Calculated properties

formula  space group  system  theory  remark  result  expt.
AuIn  I41/amd, no. 141  -  DFT-LDA  -  volume 19.2 Å³/atom  -
L12 VPd3  -  -  r2SCAN+SOC  -  calculated band gap 0.00 eV  -
Li2MgZrSe4  P2/m, no. 10  -  PET-OMAD-S+D3(BJ) (machine-learned potential)  -  formation energy -1.33 eV/atom  -
ordered Ge0.5Si0.5C  R3m, no. 160  +1% uniaxial strain along [0001]  SOGGA11  -  volume 11.6 Å³/atom  -
ordered In0.25Al0.75Sb0.5As0.5  Cm, no. 8  -  r2SCAN meta-GGA  -  lattice constant a 14.19 Å; lattice constant b 4.254 Å; lattice constant c 7.365 Å; density 4.469 g/cm³; mean distance to the nearest neighbour 2.556 Å; β of the conventional cell 99.97 °  -
LaGaSe2  P21, no. 4  -  PET-OMAD-S (machine-learned potential)  -  lowest optical phonon at the zone centre (negative if imaginary) 24.82 cm⁻¹  -
FeCo2Ga4  I4/mmm, no. 139  -  DFT-LDA  -  magnetic moment 0.00 μB/atom  -
Cd2GeSiSb4  I-4  at 3 GPa  DFT (PBEsol)  without LO-TO splitting  highest zone-center phonon 346 cm-1  -
Al2O3  R3m  -1.2% biaxial strain in the (10-10) plane  DFT (PBEsol)  -  volume 9.0 Å³/atom  unstrained Al2O3 (R-3c): volume 8.47 Å³/atom (diffraction)
ordered Mg0.8Zn0.2O  R-3m, no. 166  at 12 GPa  r2SCAN meta-GGA  -  volume 8.8 Å³/atom  -
PbTe  P63/mmc  +2.4% biaxial strain in the (11-20) plane, other dimensions held  r2SCAN meta-GGA  -  energy relative to the unstrained cell 11.95 meV/atom; mean in-plane stress, positive in tension 2.142 GPa  -
Pb3Si5  Pmm2, no. 25  -  optB88-vdW  -  density of states within about 0.4 eV of the Fermi level 0.262 states/eV per atom; shear modulus (Hill average) 19.50 GPa; Young's modulus (Hill average) 51.20 GPa; highest zone-centre vibration of the computed cell 429.3 cm⁻¹; Poisson's ratio (Hill average) 0.313; longitudinal speed of sound in a polycrystal 3.536 km/s  -
ordered K0.5Rb1.5Sr2BiAs  Imm2, no. 44  -  DFT (PBEsol)  -  volume 42.2 Å³/atom  -
Ga3AlN3P  R3m, no. 160  -  HLE17  -  calculated smallest direct gap 0.492 eV  -
MnRhPtGa  F-43m  -  HSE06 hybrid DFT  -  magnetic moment 1.28 μB/atom  -
TiIr  Cmmm, no. 65  -  PBEsol+DMFT  -  calculated band gap 0.00 eV  TiIr (phase not stated): band gap 0 eV (a metal, no gap)
BaZrTe3  Cmmm  -  HSE06 hybrid DFT  -  formation energy -1.31 eV/atom  -
Ba3Mg3AsN2H3  R3, no. 146  -  r2SCAN meta-GGA  -  lowest optical phonon at the zone centre (negative if imaginary) 51.20 cm⁻¹  -
MgAuZn2Se4  I-42m, no. 121  +1.2% biaxial strain in the (001) plane  BLYP  -  density of states within about 0.2 eV of the Fermi level 0.776 states/eV per atom; energy relative to the unstrained cell 1.333 meV/atom; mean in-plane stress, positive in tension 0.452 GPa  -
Lu2InSe  R-3m, no. 166  -  DFT (PBEsol)  -  bulk modulus 74 GPa  -
ZrPtPd2  P4/mmm, no. 123  -  vdW-DF2  -  formation energy -0.86 eV/atom  -
SnCSi  Imm2, no. 44  -1.2% biaxial strain in the (001) plane  DFT-LDA  -  density of states within about 0.2 eV of the Fermi level 0.163 states/eV per atom; energy relative to the unstrained cell 3.007 meV/atom; mean in-plane stress, positive in tension -2.352 GPa  -
Sc2HfTe4  Cmmm, no. 65  -1% biaxial strain in the (001) plane  r2SCAN meta-GGA  -  volume 27.7 Å³/atom  -
Sr4GeS5  I4, no. 79  at 1 GPa  PET-OMat-S (machine-learned potential)  without LO-TO splitting  highest zone-center phonon 254 cm-1  -
VNb  Cmmm, no. 65  on the lattice of TaNb  LDA (VWN)  -  density of states within about 0.2 eV of the Fermi level 2.006 states/eV per atom; mean Fermi velocity 3.499 10⁵ m/s  -
SrSnN2  I-42d, no. 122  -  PBEsol+D3(BJ)-ATM  doubtful  static dielectric constant 15.6  -
ordered YAgSe1.5S0.5  Cm, no. 8  at 8 GPa  HISS  -  calculated smallest direct gap 2.726 eV  -
In3Te4  R-3m  -  HISS+SOC  -  density of states within about 0.2 eV of the Fermi level 0.173 states/eV per atom  -
L12 Mn3Ge  Pm-3m  +1% biaxial strain in the (001) plane  r2SCAN meta-GGA  -  volume 13.7 Å³/atom  -
BaSe3  Aea2  -  PET-OMAD-S (machine-learned potential)  -  volume 30.8 Å³/atom  BaSe3 (P-421m): volume 28.15 Å³/atom (diffraction)
SrPtWO6  P312  -  HSE06 hybrid DFT  -  calculated smallest direct gap 3.485 eV  -
PtTe2  P-3m1  -  LDA (VWN)  -  calculated band gap 0.00 eV  PtTe2 (layered 1T, P-3m1): band gap 0.5 eV (monolayer, scanning tunneling spectroscopy)